First-principles data

Calculations on the Mn-Co-Sn compound MnCo2Sn (Fm-3m, cubic) with PET-OMat-S (machine-learned potential) (remark: without LO-TO splitting) yield a top optical phonon of 241 cm⁻¹.

With GGA-PBEsol, we obtain for SiSn (Pmm2, orthorhombic) (remark: without LO-TO splitting) a top optical phonon of 436 cm⁻¹.

With LAK, we obtain for Mo (+1.5% strain applied along the [001] axis) a volume of 16.5 Å³ per atom. As measured, unstrained Mo (Im-3m) has a volume of 15.59 Å³/atom (diffraction).

With r²SCAN, we obtain for platinum cobalt nickel germanide (PtCo2NiGe2) (Pmm2, orthorhombic) (remark: doubtful) a highest zone-centre vibration of the computed cell of 309.1 cm⁻¹ and an energy of mixing from PtNi3Ge2 and PtCo3Ge2 in the P4mm structure of 9.180 meV/atom.

With GGA-PBEsol, we obtain for CsBiS2 (R-3m) an energy of formation of -0.82 eV per atom.

Calculations on silver copper indium sulfide (AgCu2InS4) (I-42m, tetragonal) with GGA-PBEsol yield an energy of formation of -0.31 eV per atom.

Calculations on calcium lead tin telluride (CaPbSn2Te4) (P2/m, monoclinic) with PET-OMAD-S (machine-learned potential) yield a lowest optical phonon at the zone centre (negative if imaginary) of 26.69 cm⁻¹.

With optB86b-vdW, we obtain for Ta5Rh (P4/mmm) a volume of 17.2 Å³ per atom.

With HSE, we obtain for Pb2Mn2S3Te (Pm) (remark: not the ground state) a mean distance from the Mn site to its 4 nearest neighbours of 2.570 Å.

Calculations on beta-InCl with HSE yield a density of 3.999 g/cm³, a mean distance to the nearest neighbour of 2.823 Å, a lattice constant a of 4.411 Å, a lattice constant b of 12.63 Å, a lattice constant c of 4.480 Å and a mean distance from the Cl site to its 5 nearest neighbours of 3.119 Å. Experimentally, InCl (Cmcm) has a density of 4.18 g/cm³ (red form).

Calculations on nickel palladium zinc arsenide (NiPdZn2As2) (P-4m2, tetragonal) with HSEsol yield a density of states within about 0.4 eV of the Fermi level of 0.237 states/eV per atom.

Calculations on ScRhPtAu (Pmmm) with LDA yield a density of states within about 0.2 eV of the Fermi level of 0.820 states/eV per atom and a mean Fermi velocity of 3.199 10⁵ m/s.